Simulation summary

Compound & Space group & Case & Functional & Remark & Result & experiment \\
\hline
Mn3GaN (manganese gallium nitride) & No. 221 & - & PET-OMat-S (machine-learned potential) & - & atomic volume 10.8 Å³ per atom & volume = 11.85 Å³/atom (diffraction) \\
BaSnO2S & No. 123 & - & DFT (PBE) & doubtful & D(E) averaged from about 0.2 eV below to about 0.2 eV above E_F 0.092 states/eV per atom & - \\
RuMn3S8 & R-3 & - & DFT (r2SCAN) & - & magnetic moment 0.25 μB/atom & - \\
Lu4Bi3P & No. 221 & - & PET-MAD-S 1.6 (machine-learned potential) & - & lowest zone-center optical phonon frequency (negative if imaginary) 20.33 cm-1 & - \\
GeBiSb3S7 & No. 156 & - & rVV10 & - & formation energy from the elements -0.39 eV/atom & - \\
TiCo & No. 221 & biaxially strained by +0.75% in the (001) plane & PET-OMat-S (machine-learned potential) & - & atomic volume 13.4 Å³ per atom & - \\
HfMnSi2 & No. 31 & - & DFT (r2SCAN) & doubtful: it includes the strain energy of another functional's geometry & formation energy from the elements -0.47 eV/atom & - \\
BaSrZr2O6 & No. 44 & at 8 GPa & DFT (PBEsol) & doubtful & hole effective mass (harmonic mean over directions) 9.271 m_e & - \\
TiTaW2Mo4 & No. 123 & - & DFT (PBEsol) & without LO-TO splitting & highest-frequency Γ mode without LO–TO splitting 297 cm-1 & - \\
Fe3GaP & No. 221 & - & DFT (PBEsol) & - & magnetic moment 1.05 μB/atom & - \\
Pb2ZrHfO6 & No. 107 & in the Pb2ZrTiO6 lattice & DFT (PBE) & - & mean NN distance 2.118 Å; average Hf-site bond length (5 nearest neighbors) 2.027 Å & - \\
NiSi (nickel monosilicide) & No. 194 & relaxed from the NiAs structure type & DFT (r2SCAN) & - & D(E) averaged from about 0.2 eV below to about 0.2 eV above E_F 0.395 states/eV per atom & - \\
Na4IrO4 & I4/m & at 10 GPa & DFT (PBEsol) & without LO-TO splitting & highest-frequency Γ mode without LO–TO splitting 756 cm-1 & - \\
CrAl2B2 & Imm2 & - & PBE+rVV10L & doubtful: it includes the strain energy of another functional's geometry & formation energy from the elements 0.09 eV/atom & - \\
LiErSe2 & No. 166 & - & DFT (LDA) & - & magnetic moment 0.73 μB/atom & - \\
Ge2SiN4 & No. 9 & biaxially strained by -1.5% in the (001) plane & PBE+D3 & doubtful & hole effective mass (harmonic mean over directions) 1.378 m_e & - \\
Ti2TaMo3 & No. 65 & biaxially strained by +1% in the (001) plane & EAM (force field) & - & elastic strain energy 3.465 meV/atom; mean biaxial stress (tension positive) 3.284 GPa & - \\
Ba2P & No. 166 & - & DFT (LDA) & - & second-order elastic constant C13 12.27 GPa; second-order elastic constant C33 35.22 GPa; second-order elastic constant C44 2.09 GPa; Poisson's ratio from the Hill-averaged bulk and shear moduli 0.397 & - \\
PbSc2B2O7 & No. 155 & - & DFT (PBE) & doubtful & hole effective mass (harmonic mean over directions) 7.551 m_e & - \\
MgZnO2 & P-4m2 & -1.2% biaxial strain in the (100) plane & DFT (PBE) & - & cell parameter along the c axis 4.496 Å; mass density 4.175 g/cm^3; mean NN distance 1.981 Å; shortest Zn–neighbor distance in the first coordination shell 2.001 Å; first-shell Zn bond distance (max.) 2.004 Å; ε_⊥ (normal to the (100) plane) 1.022 % & - \\
EuCdZnP2 & No. 156 & biaxially strained by +1.5% in the (11-20) plane & MACE-MPA-0 (machine-learned potential) & - & atomic volume 22.1 Å³ per atom & - \\
RbAu4Al6 & No. 187 & - & vdW-DF & doubtful: it includes the strain energy of another functional's geometry & formation energy from the elements -0.36 eV/atom & - \\
La2Zn17 & No. 166 & +2.25% uniaxial deformation along [1-100] & DFT (PBE) & - & lattice parameter a 9.273 Å; cell parameter along the c axis 13.29 Å; mass density 7.096 g/cm^3; mean NN distance 2.669 Å; shortest La–neighbor distance in the first coordination shell 3.171 Å; first-shell La bond distance (max.) 3.523 Å & unstrained La2Zn17 (R-3m): a = 9.132, c = 13.334 Å (diffraction) \\
Ti4TeS3 & No. 187 & shear strain of +3% between the [1-100] and [11-20] directions & DFT (PBE) & - & D(E) averaged from about 0.2 eV below to about 0.2 eV above E_F 0.617 states/eV per atom; elastic strain energy 2.656 meV/atom; shearing stress (τ) 1.760 GPa & - \\